DFT results

Cs2 Cu1 Mn2 Te4 Tl1 [P4$_{2}$/nnm] | hybrid DFT (HSE06) | average altermagnetic spin splitting (HSE06): 0.024 eV
CaCr2Te4 [Fd-3m] | r2SCAN+rVV10 | formation enthalpy: -0.71 eV atom⁻¹
Cl3 Rb1 Sc1 [P6$_{3}$/mmc] | HSEsol | largest atomic magnetic moment: 0.43 Bohr magnetons | μ_0M_s: 0.00 T
V2O5 [P321] | r2SCAN+rVV10 | cell volume per atom: 17.3 Å^3/atom [observed: V2O5 (Pmmn): volume 12.65 Å³/atom (diffraction)]
Nb1 Se6 V1 [P2$_{1}$/m] | r2SCAN+D4 | net magnetic moment μ: 0.00 Bohr magnetons per atom
Zn3VO5 [Cmcm] | r2SCAN+U | density ρ: 5.29 g/cc | signed distance to the hull of all other phases (positive above): 241 meV atom⁻¹ | N(E$_{F}$): 0.35 per eV per atom
Cr1 Ga2 O5 [C2/c] | r2SCAN+U | cell volume per atom: 9.8 Å^3/atom
B22 C4 Si3 [Cm] | diffusion Monte Carlo on cohesion (with LDA's fixed nodes) | E$_{coh}$ (DMC): 6.13 eV atom⁻¹
(11$\bar{2}$0)-oriented cinnabar-type HgSe surface | r2SCAN+rVV10 | γ$_{surf}$: 0.37 J m-2
(0001)-oriented Be5 C1 N2 surface [R$\bar{3}$m] | DFT (r2SCAN) | ionization potential: 3.74 eV
Mn4 O12 Tc3 Ti1 [R3c] | r2SCAN+U | formation enthalpy: -2.09 eV atom⁻¹
Nb3In6Si [C2/m] | DFT (r2SCAN) | density ρ: 7.19 g/cc | signed distance to the hull of all other phases (positive above): 91 meV atom⁻¹ | cohesive energy of the solid: 4.01 eV atom⁻¹ | N(E$_{F}$): 0.51 per eV per atom
NaCl-type MnN | DFT (r2SCAN) | G: 130 GPa | Young's modulus E: 322 GPa
Cu1 Fe1 O2 [P4$_{1}$2$_{1}$2] | r2SCAN+U | formation enthalpy: -1.16 eV atom⁻¹ [observed: Cu1 Fe1 O2 (R-3m): formation enthalpy -512.9 kJ/mol, or -1.329 eV/atom (298 K, Kubaschewski's thermochemical tables)]
ordered In$_{0.5}$Ga$_{0.5}$VO$_{3}$ [P$\bar{1}$] | r2SCAN+U | density ρ: 5.50 g/cc | signed distance to the hull of all other phases (positive above): 63 meV atom⁻¹
NaLaTc2O6 [Pmc21], (100) surface | DFT (r2SCAN) (remark: may be polar) | γ$_{surf}$: 1.35 J m-2
Al2SiO5 [Pnnm] | r2SCAN+rVV10 | G: 98 GPa | Young's modulus E: 245 GPa [observed: shear modulus 99.1 GPa (andalusite, single crystal, 298 K, isotropic average); Al2SiO5 (sillimanite, Pnma): Young's modulus 235.9 GPa]
(112)-oriented Ga1 Ir1 Mn4 Rh2 surface [I$\bar{4}$m2] | DFT (r2SCAN) | γ$_{surf}$: 1.88 J m-2
(0001)-oriented ordered In$_{0.5}$Ga$_{0.5}$Se$_{0.5}$S$_{0.5}$ surface [R3m] | r2SCAN+rVV10 | γ$_{surf}$: 0.14 J m-2
O7 Si1 Ta2 [C2] | r2SCAN+rVV10 | cell volume per atom: 12.0 Å^3/atom
Ga1 Li1 Te2 [Pna2$_{1}$] | r2SCANh | theoretical E$_{g}$: 2.50 eV [observed: Ga1 Li1 Te2 (I-42d): band gap 2.41 eV]
ordered Sn$_{0.75}$Si$_{0.25}$ [P$\bar{1}$], without spin polarization | DFT (r2SCAN) | formation enthalpy: 0.06 eV atom⁻¹
(112)-oriented Co2 Mn1 Si1 surface [Imm2] | DFT (r2SCAN) | γ$_{surf}$: 1.94 J m-2
Bi3 Ca3 Rh1 [Cmce] | DFT (r2SCAN) | cell volume per atom: 30.5 Å^3/atom